DFT results

The (110) surface of SiSn (F-43m) (12.7 Å film, hydrogen-capped) was studied in PBEsol, where its γ (relative to bulk and molecular H2) equals 0.318 J/m^2.
Within PBE, V_Cu⁰ (next to 4 As and 6 Cu) in Cu4SrAs2 (R-3m, #166) (28-atom cell, from the pure elements) is found to have a ΔE_f of 0.01 eV.
Within HSE06@PBE, the (11-20) surface of BeSiP2 (R3m, #160) (10.8 Å film) is found to have an ionization potential (IP) of 5.69 eV.
Within r²SCAN, ScZnInO4 (R3m) (remark: doubtful: it includes the strain energy of another functional's geometry) is found to have a formation enthalpy of -2.43 eV/atom.
Within HSE06@PBE, the (001) surface of rocksalt strontium sulfide (Fm-3m, #225) (17.9 Å film) is found to have a calculated direct gap E_g,dir of 3.480 eV. Measurements on bulk SrS (NaCl structure, Fm-3m) find a smallest direct gap of 4.83 eV (2 K, at X).
A two-dimensional (2D) nanosheet of Bi3SbSe3Te3 was studied in PBEsol (remark: doubtful), where its EA equals 4.89 eV.
SrPd2As2 (I4/mmm) was studied in PBE, where its DOS near E_F (about ±0.2 eV) equals 0.407 states/eV per atom.
Within SevenNet-0 (machine-learned potential), the (001) surface of rutile HfO2 (P42/mnm) (14.6 Å film) is found to have a specific surface energy of 1.80 J/m^2.
A sheet of 1T-SnSe2 (P-3m1) (1 layer) was studied in PBE0@PBE, where its calculated direct gap E_g,dir equals 2.472 eV. When bulk SnSe2 (CdI2 type, P-3m1) is measured, the smallest direct gap is 1.97 eV (single crystal, 77 K, allowed direct transitions, optical absorption edge).
A two-dimensional (2D) nanosheet of ε-indium monoselenide (3 layers) was studied in r²SCAN+rVV10, where its EA equals 4.61 eV. When InSe (layered, R3m) is measured, the electron affinity is 4.45 eV (few layers).
Within PBEsol, Si_Sb in AlInSb2 (I-42d, #122) (1 in 16) is found to have a unit-cell parameter a of 6.345 Å, a lattice parameter c of 12.45 Å, an average distance from the dopant site to its 4 nearest neighbors of 2.528 Å and a change in average atomic volume of -1.583 %.
The (001) surface of SnGe2O6 (C2/c, #15) (10.6 Å film) was studied in HSE06@PBE, where its calculated band gap equals 2.90 eV.
A two-dimensional (2D) nanosheet of SnHf2S6 was studied in HSE06, where its ionization potential (IP) equals 7.21 eV.
V_Zn⁰ (site 1 of 2) in Zn2CdMg3O6 (P3m1, #156) (36-atom cell) was studied in LDA, where its mean outward displacement of first-shell atoms from the defect site equals 0.321 Å and its largest host-atom relaxation distance equals 0.339 Å.
Within GLLB-SC, SiGeC2 (P31m, #157) is found to have a calculated band gap of 1.39 eV.
hexagonal close-packed sodium was studied in PBEsol, where its out-of-plane (c-axis) ρλ product equals 13.89 10⁻¹⁶ Ω m².
Within PBEsol, Al3In3S7 (Pm) is found to have a formation enthalpy of -0.73 eV/atom.
Cd3Br4Cl2 (P-1, #2) was studied in rev-vdW-DF2, where its calculated direct gap E_g,dir equals 2.878 eV.
Within r²SCAN, Cd2MgO3 (Cm, #8) is found to have a theoretical density of 5.551 g/cm^3, an average nearest-neighbor distance of 2.062 Å, a unit-cell parameter a of 12.81 Å, a lattice constant b of 3.462 Å, a lattice parameter c of 8.296 Å and an angle β between the conventional lattice vectors a and c of 104.9 deg.
Within PBE+D3(BJ), a two-dimensional (2D) nanosheet of silver tetrachloroaluminate (C2/m, #12) (2 layers) is found to have an average nearest-neighbor distance of 2.388 Å, a separation of the outermost nuclei along the surface normal of 8.437 Å and a mean interlayer distance of 5.680 Å.
The (11-20) surface of InGa3As2Sb2 (P3m1) (8.6 Å film) was studied in PBE, where its EA equals 3.92 eV.
Within PBE, NbTaCP (P-6m2, #187) is found to have a unit-cell parameter a of 4.040 Å, a lattice parameter c of 4.676 Å, a theoretical density of 7.962 g/cm^3, an average nearest-neighbor distance of 2.332 Å and a shortest nearest-neighbor distance of 2.332 Å.
NiPdSi2 (P2_1/m, #11) was studied in PBE, where its unit-cell parameter a equals 5.400 Å, its lattice constant b equals 3.437 Å and its lattice parameter c equals 5.899 Å.
Within PBEsol, the (100) surface of Si2CGe (Pmn21) (8.1 Å film) is found to have an average nearest-neighbor distance of 1.999 Å, an extent of the slab's atomic coordinates along the surface normal of 8.042 Å and a shortest nearest-neighbor distance of 1.787 Å.